| Compound | Space group | Case | Theory | Remark | Result | experiment |
|---|---|---|---|---|---|---|
| ScHfAs | P4/nmm | - | PET-OMAD-S (machine-learned potential) | - | polycrystalline shear modulus in the Voigt-Reuss-Hill approximation 46.03 GPa; modulus of elasticity (Hill average) 119.7 GPa; elastic constant C11 129.0 GPa; elastic constant C12 94.83 GPa; elastic constant C13 62.39 GPa; elastic constant C33 205.7 GPa | - |
| Sc₂Rh₄Ag₂B | I4/mmm | - | DFT (PBEsol) | - | incompressibility 179 GPa | - |
| CdPbCl₆ | R3̄ | - | SevenNet-0+D3(BJ) (machine-learned potential) | - | polycrystalline shear modulus in the Voigt-Reuss-Hill approximation 12.38 GPa; modulus of elasticity (Hill average) 32.16 GPa; elastic constant C11 40.60 GPa; elastic constant C12 16.23 GPa; elastic constant C13 20.16 GPa; elastic constant C33 46.84 GPa | - |
| C5H10N10S2 | P-1 | - | HSE06+D3(BJ) | - | cell volume per atom 12.0 Å³ per atom | - |
| cubic double perovskite Ba₂ZnWO₆ | - | - | r2SCAN meta-GGA | doubtful | hole effective mass mh* harmonically averaged over directions 0.863 mₑ | - |
| RuTe5 | Cmmm | - | r2SCAN meta-GGA | doubtful | electronic density of states near the Fermi level (within about 0.2 eV) 0.600 states/eV per atom | - |
| La₄RuAu₃ | Pmm2 | - | HSEsol | - | electronic density of states near the Fermi level (within about 0.2 eV) 0.565 states/eV per atom | - |
| ScVO₃ | Pnma | +0.5% uniaxial strain along [010] | HSE06 hybrid DFT | - | lattice parameter along the a axis 5.423 Å; unit-cell parameter b 7.478 Å; lattice parameter c 5.042 Å; crystallographic density Dx 4.675 g cm⁻³; mean nearest-neighbour distance 1.984 Å; shortest bond length from O to its first coordination sphere 1.942 Å | ScVO3 (Pnma): a = 5.401, b = 7.501, c = 5.071 Å (295 K, on the paper's own axes) |